Calculated properties

[r²SCAN] Hf3GeN in Cmcm, -1.6% isotropic strain within the (100) plane: V/N = 16 Å^3/atom
[PET-MAD-S 1.6 (machine-learned potential)] In4GaP4As in R3m: V/N = 25 Å^3/atom
[r²SCAN] Pd7Ge4 in Imm2: V/N = 15 Å^3/atom
[MACE-MPA-0 (machine-learned potential)] ErPS4 in I4_1/amd: V/N = 24 Å^3/atom; vs measured: ErPS4 (I41/acd): volume = 22.22 Å³/atom (diffraction)
[MACE-MPA-0 (machine-learned potential)] lead metastannate (PbSnO3) in P4/mbm: V/N = 14 Å^3/atom; vs measured: PbSnO3 (Fd-3m): volume = 15.39 Å³/atom (diffraction)
[HSE06] MgGaSiN3 in Cc, +2% isotropic strain within the (001) plane: V/N = 11 Å^3/atom
[PBEsol] SnCd4S3Se2 in C2/m: V/N = 22 Å^3/atom
[B1WC] SrPbSSe in R3m: V/N = 28 Å^3/atom
[PBEsol] CaLaCuSSe2 in Cmcm: V/N = 23 Å^3/atom
[PET-OMat-S (machine-learned potential)] ScZr3Cu4 in I4/mmm, I4/mmm-type order, 42% pairs of dissimilar atoms: V/N = 17 Å^3/atom
[PET-MAD-S 1.6 (machine-learned potential)] Ta3MoC4 in Pm-3m: V/N = 11 Å^3/atom
[MACE-MPA-0 (machine-learned potential)] TiW2TaCo8 in P3m1: V/N = 12 Å^3/atom
[MACE-MPA-0 (machine-learned potential)] Mg3ZnV2O8 in R-3m, +2.4% strain applied along the [0001] axis: V/N = 11 Å^3/atom
[r²SCAN] Co3Si2 in P4/mmm: V/N = 11 Å^3/atom
[r²SCAN] NbV2Ge6 in C222, -0.75% biaxial strain in the (010) plane: V/N = 15 Å^3/atom
[PET-OMAD-S (machine-learned potential)] Mg3MoN3 in Cmcm, +1.6% isotropic strain within the (001) plane (remark: doubtful: it relaxed to a cell whose proportions differ from the given one's by over 8%): V/N = 12 Å^3/atom
[rev-vdW-DF2] HfOI2 in R3m: V/N = 24 Å^3/atom
[MACE-MPA-0 (machine-learned potential)] Pt2VTeSe5 in Cm: V/N = 24 Å^3/atom
[SevenNet-0 (machine-learned potential)] Ta8Nb2Pd in C2/m: V/N = 18 Å^3/atom
[PBEsol] Ta3FeCo7Sn in R3m, at a pressure of 6 GPa: V/N = 12 Å^3/atom
[r²SCAN+D4] C6FI2N3O6 in C2, at a pressure of 1 GPa: V/N = 15 Å^3/atom
[r²SCAN] Ba3Nb2ZrO9 in P-3m1: V/N = 14 Å^3/atom
[SevenNet-l3i5+D3(BJ) (machine-learned potential)] TiSHBr in R3m: V/N = 16 Å^3/atom
[r²SCAN] In2S3 in R-3c: V/N = 22 Å^3/atom; vs measured: volume = 21.83 Å³/atom (diffraction)
[PET-OMat-S (machine-learned potential)] MgHg4S2Se3 in R3m: V/N = 28 Å^3/atom
[r²SCAN] sodium oxide (Na2O) in P4_2/mnm: V/N = 16 Å^3/atom; vs measured: Na2O (Fm-3m): volume = 14.25 Å³/atom (diffraction)
[PET-OMat-S (machine-learned potential)] Ta2MnCuPt12 in I4/mmm, +1% isotropic strain within the (001) plane: V/N = 16 Å^3/atom
[AM05] MgLa3Ru in Pm-3m, +1% isotropic strain within the (001) plane: V/N = 33 Å^3/atom
[HSE06] AlB4NP4 in R3m: V/N = 12 Å^3/atom
[r²SCAN] In4SbSe3 in I4/mmm, +1% biaxial strain in the (001) plane: V/N = 26 Å^3/atom
[r²SCAN+D3(BJ)] hexagonal Sb2Te in P-3m1, +3% strain applied along the [11-20] axis: V/N = 32 Å^3/atom
[PBEsol] Ti2NbWC3 in Cm: V/N = 11 Å^3/atom